{"compound": "Sr2MnZnO2Se2", "space_group": "P3m1", "method": "PET-OMat-S (machine-learned potential)", "bulk modulus [GPa]": 54}
{"compound": "Y3PSbAs", "space_group": "P4/mmm", "system": "1 + 1 superlattice", "method": "HSE06", "cell volume per atom [Å³/atom]": 25.7}
{"compound": "NbPd3 intermetallic", "space_group": "Pmmn", "method": "MACE-MPA-0 (machine-learned potential)", "enthalpy of formation [eV per atom]": -0.42}
{"compound": "manganese platinum sulfide (MnPtS4)", "space_group": "C2/m", "method": "rev-vdW-DF2", "cell volume per atom [Å³/atom]": 17.7}
{"compound": "GdInO3", "space_group": "P3m1", "system": "1 + 1 superlattice", "method": "PBEsol", "largest on-site spin moment [μ_B]": 6.772}
{"compound": "BaSrCaIn2Sb4", "space_group": "P2_1/m", "system": "2 + 2 superlattice", "method": "MACE-MPA-0 (machine-learned potential)", "enthalpy of formation [eV per atom]": -0.69}
{"compound": "Tl2K2SeS", "space_group": "P2_1/c", "system": "2 + 2 superlattice", "method": "r2SCAN", "crystallographic density Dx [g/cm³]": 5.198, "mean distance to the closest neighbouring atom [angstrom]": 3.009, "lattice parameter a [angstrom]": 9.853, "unit cell dimension b [angstrom]": 10.47, "length of lattice vector c [angstrom]": 7.405, "conventional-cell β [degrees]": 90.02}
{"compound": "zirconium cobalt germanide (ZrCoGe)", "space_group": "Pnma", "method": "r²SCAN+rVV10", "DOS near EF (about ±0.4 eV) [states/eV per atom]": 0.665}
{"compound": "Li2LaYCu4P4", "space_group": "P-3m1", "system": "2 + 2 superlattice", "method": "mBEEF", "computed band-gap energy [eV]": 0.00}
{"compound": "magnesium aluminum gallium selenide (MgAlGaSe4)", "space_group": "P222", "system": "3 + 3 superlattice", "method": "TM", "remark": "doubtful", "orientationally averaged effective hole mass (harmonic average) [mₑ]": 1.165}
{"compound": "MoWB2O8", "space_group": "P-4", "system": "1 + 1 superlattice", "method": "PBEsol", "DOS near EF (about ±0.4 eV) [states/eV per atom]": 0.388, "spin polarization near EF [%]": 29.72, "largest on-site spin moment [μ_B]": 0.641}
{"compound": "Pt4CuAuIn2 intermetallic", "space_group": "P4/nmm", "system": "2 + 2 superlattice", "method": "PBEsol", "enthalpy of formation [eV per atom]": -0.34}
{"compound": "MnIr2Co intermetallic", "space_group": "P4/mmm", "method": "r²SCAN+rVV10", "remark": "doubtful", "longitudinal wave speed cL in a polycrystal [km s⁻¹]": 5.094, "shear sound speed (polycrystalline) [km s⁻¹]": 2.895, "Debye temperature from elastic constants [K]": 406.0}
{"compound": "Si4N4SO", "space_group": "Cm", "method": "HSE06", "crystallographic density Dx [g/cm³]": 2.887, "mean distance to the closest neighbouring atom [angstrom]": 1.733, "lattice parameter a [angstrom]": 5.459, "unit cell dimension b [angstrom]": 9.444, "length of lattice vector c [angstrom]": 4.829, "conventional-cell β [degrees]": 90.71}
{"compound": "rutile SnO2", "space_group": "P42/mnm", "method": "PBEsol", "G_Hill [GPa]": 87.77, "aggregate Young's modulus Y (VRH) [GPa]": 228.3, "second-order elastic constant C11 [GPa]": 228.7, "second-order elastic constant C12 [GPa]": 161.2, "second-order elastic constant C13 [GPa]": 142.8, "second-order elastic constant C33 [GPa]": 402.6, "lab value": "shear modulus = 101 GPa (single crystal, Voigt-Reuss-Hill average of ultrasonic elastic constants), Young's modulus = 262 GPa (single crystal, Voigt-Reuss-Hill average of ultrasonic elastic constants), C11 = 262 GPa (single crystal, ultrasonic pulse superposition), C12 = 177.2 GPa (cassiterite (rutile structure), 298 K), C13 = 155.5 GPa (single crystal), C33 = 449.6 GPa (cassiterite (rutile structure), 298 K)"}
{"compound": "CdSiP2", "space_group": "I-42d", "method": "PBEsol", "cell volume per atom [Å³/atom]": 20.9}